[PBE0@PBE] LiAgCl2 (R-3m, No. 166), [0001] axis strained uniaxially by -1%: calculated energy band gap = 4.9 eV
[revPBE] ordered Cd0.8Hg0.2Te (R3m, No. 160), ε_biax = -1.6% in the (0001) plane: calculated energy band gap = 0.3 eV [lab value: unstrained Cd0.8Hg0.2Te (alloy, F-43m): band gap = 1.05 eV (300 K, optical transmission)]
[GW (G₀W₀@PBE)] cubic perovskite calcium titanate: calculated energy band gap = 3.4 eV [lab value: CaTiO3 (Pnma): band gap = 3.4 eV (single crystal)]
[r2SCAN meta-GGA] Pb2CdSeTe2 (I4mm, No. 107): calculated energy band gap = 0.0 eV
[GW (G₀W₀@PBE)] AlN (aluminum nitride), [0001] axis strained uniaxially by -0.8%: calculated energy band gap = 5.5 eV [lab value: unstrained AlN (wurtzite, P63mc): band gap = 6.23 eV]
[GGA-PBE] HfZr2Ti3N6 (P3m1): calculated energy band gap = 0.0 eV
[HSE06 hybrid DFT] BaSrHfTiO6 (P4/nmm, No. 129), ε_biax = -0.75% in the (001) plane: calculated energy band gap = 3.3 eV
[r2SCAN+rVV10] CaCu5-type LaCo5: calculated energy band gap = 0.0 eV
[HSE06@PBE] OsSnS (Pmn21, No. 31): calculated energy band gap = 0.9 eV
[PW91] HfZrC2 (P4/mmm), -2.4% uniaxial strain along [001]: calculated energy band gap = 0.0 eV
[r2SCAN+rVV10] LuF3 (lutetium fluoride) (P-3c1, No. 165): calculated energy band gap = 9.0 eV
[HSE06 hybrid DFT] InAlGa2As2Bi2 (Pm) (remark: doubtful: the step to a band edge, which was taken from another method's bands, may not hold here): calculated energy band gap = 0.0 eV
[GGA-PBEsol] ordered Ga0.5Al0.5N (P3m1, No. 156), P3m1 ordering, 25% unlike pairs: calculated energy band gap = 2.7 eV
[rSCAN] HfTaGe2Si2 (C2), on the lattice of TiTaGe2Si2: calculated energy band gap = 0.0 eV
[GW (G₀W₀@PBE)] tetragonal lead titanate (P4mm, No. 99): calculated energy band gap = 3.5 eV
[DFT-LDA] Rb (I41/amd): calculated energy band gap = 0.0 eV [lab value: Rb (Im-3m): band gap = 0 eV (a metal, no gap)]